Computed values

r²SCAN+rVV10 predicts that CsRbCr2Cl6 (P21) has a volume of 26.9 Å³ per atom.
r²SCAN predicts that Li6Mo2O9 (R-3m) has a volume of 13.3 Å³ per atom.
r²SCAN+rVV10 gives Mg3SbAs (Pnma, #62) a volume of 24.4 Å³ per atom.
GGA-PBE predicts that ScFeH7 (R3m, #160) has a volume of 7.1 Å³ per atom.
GGA-PBE predicts that CaYAu2 (Fm-3m, #225) has a volume of 23.5 Å³ per atom.
In the lab, LiBO2 (P21/c) shows a volume of 9.26 Å³/atom (diffraction). GGA-PBE gives LiBO2 (Pmc21, #26) a volume of 7.4 Å³ per atom.
r²SCAN+U predicts that PbFeF6 (R-3, #148) has a volume of 15.1 Å³ per atom.
When PdF4 (Fdd2) is measured, the volume is 12.57 Å³/atom (diffraction). r²SCAN+rVV10 gives PdF4 (Cmce, #64) a volume of 11.6 Å³ per atom.
r²SCAN predicts that Hf5CoSi4 (P4/mnc, #128) has a volume of 17.0 Å³ per atom.
r²SCAN+D4 gives GeS2Br6F6 (P-1, #2) a volume of 24.8 Å³ per atom.
r²SCAN+U gives VClF2 (P42/mnm, #136) a volume of 15.0 Å³ per atom.
r²SCAN gives YZr2CuGa2 (Cmcm) a volume of 20.1 Å³ per atom.
r²SCAN predicts that NaMgNbO4 (Imma, #74) has a volume of 12.4 Å³ per atom.
GGA-PBE gives KTiSe2 (R-3m, #166) a volume of 24.4 Å³ per atom.
In the lab, Sr(IO3)2 (P-1) shows a volume of 16.06 Å³/atom (296 K, diffraction). GGA-PBE gives Sr(IO3)2 (P21, #4) a volume of 21.0 Å³ per atom.
r²SCAN+rVV10 predicts that KSc2PS2 (R-3m, #166) has a volume of 21.5 Å³ per atom.
r²SCAN+U predicts that Fe5O7F (Cm, #8) has a volume of 11.2 Å³ per atom.
r²SCAN predicts that KNiAsO4 (R-3) has a volume of 14.6 Å³ per atom.
r²SCAN predicts that La3Sb2Te4 (P21/m, #11) (no spin) has a volume of 31.9 Å³ per atom.
In the lab, LiF (Fm-3m) shows a volume of 8.17 Å³/atom (diffraction). r²SCAN+rVV10 gives LiF (Fm-3m) a volume of 7.8 Å³ per atom.
When LiV2O4 (Fd-3m) is measured, the volume is 10.00 Å³/atom (295 K, diffraction). r²SCAN+U gives LiV2O4 (P21, #4) a volume of 10.4 Å³ per atom.
GGA-PBE gives Ti3MoC2Se2 (P63mc, #186) (no spin) a volume of 13.6 Å³ per atom.
r²SCAN gives VRh2Zn (I4/mmm, #139) a volume of 13.4 Å³ per atom.
r²SCAN gives MgRu2Sn (Fm-3m) a volume of 15.6 Å³ per atom.
When BeH2 (Ibam) is measured, the volume is 8.09 Å³/atom (diffraction). r²SCAN gives body-centered orthorhombic BeH2 a volume of 7.8 Å³ per atom.
PBE0 predicts that ordered CsMg0.5Cd0.5H3 (P-3m1, #164) has a volume of 19.1 Å³ per atom.
r²SCAN+rVV10 predicts that CsTlCl3 (P21/c, #14) has a volume of 33.5 Å³ per atom.
r²SCAN+rVV10 predicts that NaH2BS3O12 (P1, #1) has a volume of 11.4 Å³ per atom.
r²SCAN+rVV10 predicts that YbLu2Te4 (Cmmm, #65) has a volume of 31.1 Å³ per atom.
vdW-DF3-opt2 gives monoclinic InSe a volume of 26.4 Å³ per atom.
r²SCAN+rVV10 predicts that RbGd2AgS4 (Cmcm, #63) has a volume of 24.8 Å³ per atom.
r²SCAN predicts that BaCdTl (P63/mmc) has a volume of 33.5 Å³ per atom.